Calculations on zinc selenide (ZnSe) (P4/nmm) ((001) plane strained biaxially by +3%, remaining dimensions unchanged) with r2SCAN+D3(BJ) (remark: without LO-TO splitting) yield a highest optical phonon frequency at Γ of 232 cm⁻¹. In the lab, unstrained ZnSe (zinc blende, F-43m) shows a highest zone-centre phonon of 205 cm⁻¹ (powder, 300 K, Raman scattering).

With PBEsol, we obtain for HfNb3N4 (P-6m2) a ρ of 10.02 g/cm³, an average nearest-neighbor distance of 2.195 Å, a cell parameter a of 2.988 Å, a length of lattice vector c of 11.00 Å and a ⟨d_NN⟩ (Nb site, 6-fold coordination) of 2.197 Å.

Calculations on a two-dimensional crystal of NbWTe4 (isotropic in-plane strain of +3%) with BLYP yield a work function φ of 4.72 eV.

Calculations on zirconium monosilicide (ZrSi) (Fm-3m) with PW91 yield a bulk elastic modulus of 115 GPa.

Calculations on LaB12Si (P4/mmm) with SevenNet-l3i5 (machine-learned potential) yield a bulk elastic modulus of 163 GPa.

With SevenNet-0 (machine-learned potential), we obtain for Sn2SiGeS8 (Pmmm) (remark: doubtful: it relaxed to a cell whose proportions differ from the given one's by over 8%) an average volume per atom of 23.7 Å3/atom.

Calculations on Ba3HfTi2O9 (Pmm2) (-0.8% [010] uniaxial strain) with PBE yield a calculated minimum direct band gap of 2.583 eV.

Calculations on nickel disilicide (NiSi2) (Fm-3m) (under biaxial strain of -2% in the (111) plane) with SevenNet-l3i5 (machine-learned potential) (remark: without LO-TO splitting) yield a highest optical phonon frequency at Γ of 282 cm⁻¹.

Calculations on GeSiO4 (P-421m) with HSE06@PBE yield a calculated bandgap of 4.55 eV.

With r2SCAN+rVV10, we obtain for yttrium nitride (YN) (P63/mmc) (P63/mmc before relaxation) a VRH shear modulus G of 54.29 GPa, a Hill-averaged Young's modulus of 144.2 GPa, an energy relative to the rock-salt phase of 130.2 meV atom⁻¹ and a Poisson's ratio (Voigt–Reuss–Hill average) of 0.329.

Calculations on Ga12P6As3BiSb2 (P1) (constrained to the In12P6As3BiSb2 lattice) with PBEsol yield an average nearest-neighbor distance of 2.568 Å and a ⟨d_NN⟩ (Ga site, 4-fold coordination) of 2.647 Å.

Calculations on AlGaSb2 (P3m1) with HSE06@PBE yield a calculated bandgap of 0.73 eV.

With MACE-MPA-0 (machine-learned potential), we obtain for TaSiC2 (R3m) an average volume per atom of 12.4 Å3/atom.

Calculations on HfW3Mo2N6 (C2/m) with PBE yield an average volume per atom of 10.4 Å3/atom.

Calculations on HZO (HfZrO4) (P-4m2) (under biaxial strain of +1% in the (110) plane) with PBE yield an average volume per atom of 11.6 Å3/atom.

With PBE, we obtain for LaAgOS (P3m1) (-1.6% biaxial strain in the (0001) plane) (remark: without LO-TO splitting) a highest optical phonon frequency at Γ of 286 cm⁻¹.

With HSE06@PBE, we obtain for a sheet of Bi a calculated bandgap of 1.03 eV.

Calculations on GeScGaSe4 (I-4m2) (constrained to the GeScSbSe4 lattice) with PBEsol yield an average nearest-neighbor distance of 2.697 Å and a ⟨d_NN⟩ (Ga site, 6-fold coordination) of 2.747 Å.

With PBEsol, we obtain for bcc potassium a ρ of 0.916 g/cm³, an average nearest-neighbor distance of 4.515 Å, a cell parameter a of 5.213 Å and a ⟨d_NN⟩ (K site, 8-fold coordination) of 4.515 Å. Experimentally, it has a density of 0.87 g/cm³ (288 to 293 K) and a = 5.333 Å.

Calculations on Ga3AsSb2 (P3m1) with PET-OMAD-S (machine-learned potential) yield a heat of formation of -0.16 eV atom⁻¹.

With r2SCAN, we obtain for Si2CGe (P3m1) (-2.4% uniaxial strain along [0001]) a mean transverse strain ε_trans of 0.473 %.

Calculations on SnSiGe2 (P3m1) (-1.5% biaxial strain in the (0001) plane) with PBEsol yield a cell parameter a of 4.039 Å, a length of lattice vector c of 20.52 Å, a ρ of 5.018 g/cm³, an average nearest-neighbor distance of 2.462 Å, a shortest Sn–neighbor distance in the first coordination shell of 2.555 Å and a longest Sn bond length in the first coordination shell of 2.648 Å.

Calculations on a sheet of Al2SeS (+1% biaxial strain in its plane) with r2SCAN yield an ionization potential (IP) of 6.14 eV.

With PBE, we obtain for monoclinic lithium zirconate (under biaxial strain of -0.5% in the (001) plane) a m_e* of 0.77 mₑ.

With PBEsol, we obtain for IrMn (C2/m) (under biaxial strain of -0.75% in the (001) plane) a cell parameter a of 4.578 Å, a length of lattice vector b of 2.663 Å, a length of lattice vector c of 4.489 Å, a ρ of 15.96 g/cm³, an average nearest-neighbor distance of 2.600 Å and a shortest Ir–neighbor distance in the first coordination shell of 2.600 Å.

With PBE+D3(BJ), we obtain for Al2BP3 (I-4m2) a calculated bandgap of 0.84 eV.

With bond-order (force field), we obtain for Cd3SeTe2 (C2) (under biaxial strain of -1.5% in the (001) plane) (remark: doubtful: it relaxed to a cell whose proportions differ from the given one's by over 8%) an E_strained − E_unstrained of 1.656 meV atom⁻¹ and an average in-plane normal stress (+ tensile, − compressive) of -0.689 GPa.

With PBE+D3(BJ), we obtain for NbWMo2S8 (Pmm2) (-2% [100] uniaxial strain) a longest Nb bond length in the first coordination shell of 2.455 Å and a mean transverse strain ε_trans of 0.327 %.

With PBEsol, we obtain for CaPbZrTiO6 (Pm) (under biaxial strain of +2% in the (010) plane) an E_strained − E_unstrained of 4.951 meV atom⁻¹ and an average in-plane normal stress (+ tensile, − compressive) of 2.882 GPa.

Calculations on TiPt3SSe7 (P3m1) with PBE+D3(BJ) yield a cell parameter a of 3.698 Å, a length of lattice vector c of 20.40 Å, a ρ of 8.373 g/cm³, an average nearest-neighbor distance of 2.511 Å, a shortest Ti–neighbor distance in the first coordination shell of 2.471 Å and a longest Ti bond length in the first coordination shell of 2.615 Å.

With PBEsol, we obtain for LiF (Fm-3m) a mean clamped-ion dielectric constant of 2.089, a polarization-averaged long-wavelength refractive index of 1.445 and a birefringence (n_e − n_o) of 0.000. Experiment gives it an electronic permittivity of 1.92 and a refractive index of 1.392 (single crystal, visible).

Calculations on 10H-zinc sulfide (under biaxial strain of -3% in the (10-10) plane) with PBE yield a hole eff. mass (directional harmonic avg.) of 0.397 mₑ, an E_strained − E_unstrained of 15.31 meV atom⁻¹ and an average in-plane normal stress (+ tensile, − compressive) of -4.017 GPa. Experimentally, unstrained ZnS (phase not stated) has a hole mass of 0.59 m_e.